DFT results

ZnMgSe$_{2}$ (No. 160)
functional: DFT (LDA)
formation energy: -0.94 eV/atom

Ag$_{2}$LiPCl$_{6}$ (No. 146)
functional: r2SCAN+D3(BJ)
formation energy: -0.92 eV/atom

InTlNa$_{2}$Br$_{4}$ (No. 74)
functional: DFT-r2SCAN
direction-averaged hole mass m$_{h}$ (harmonic mean): 1.810 m_0

alpha-NbO2 (I41/a), +0.5% biaxial strain in the (001) plane
functional: DFT-HSE06
remark: without LO-TO splitting
highest-frequency Γ mode without LO–TO splitting: 831 cm⁻¹

AlIn$_{6}$Sb$_{7}$ (No. 146)
functional: GW (G0W0@r2SCAN)
computed minimum direct band gap: 0.526 eV

Ba4Pt2AuZn (P-6m2)
functional: vdW-DF3-opt1
volume: 37.0 Å^3/atom

HfMgTi2Sb2 (I4mm), on the lattice of HfMgTi2Bi2
functional: DFT-PBEsol
second-order elastic constant C$_{44}$: 19.91 GPa
ν (Hill average): 0.305
v$_{L}$ (polycrystal): 3.968 km s⁻¹
shear sound speed (polycrystalline): 2.102 km s⁻¹
Debye temperature (elastic): 250.0 K

RuAgKCl$_{6}$ (No. 149)
functional: MACE-MPA-0 (machine-learned potential)
formation energy: -0.96 eV/atom

Mg2Co2Si (P4/mbm), on the lattice of Mg2Co2Ge
functional: DFT-r2SCAN
second-order elastic constant C$_{33}$: 163.8 GPa
second-order elastic constant C$_{44}$: 55.37 GPa
ν (Hill average): 0.247
v$_{L}$ (polycrystal): 6.301 km s⁻¹
shear sound speed (polycrystalline): 3.653 km s⁻¹
Debye temperature (elastic): 492.6 K

IrNa$_{2}$Br$_{6}$ (No. 225)
functional: DFT-HSE06
computed VBM–CBM gap: 0.00 eV

β-SnS, under biaxial strain of -2% in the (010) plane
functional: MACE-MPA-0 (machine-learned potential)
volume: 25.2 Å^3/atom
experimental value: unstrained SnS (Pnma): volume 24.31 Å³/atom (diffraction)

C$_{3}$H$_{9}$ClSi (No. 11), under +3.6% shear between [001] and [010]
functional: r2SCAN+D3(BJ)
remark: doubtful
direction-averaged hole mass m$_{h}$ (harmonic mean): 2.108 m_0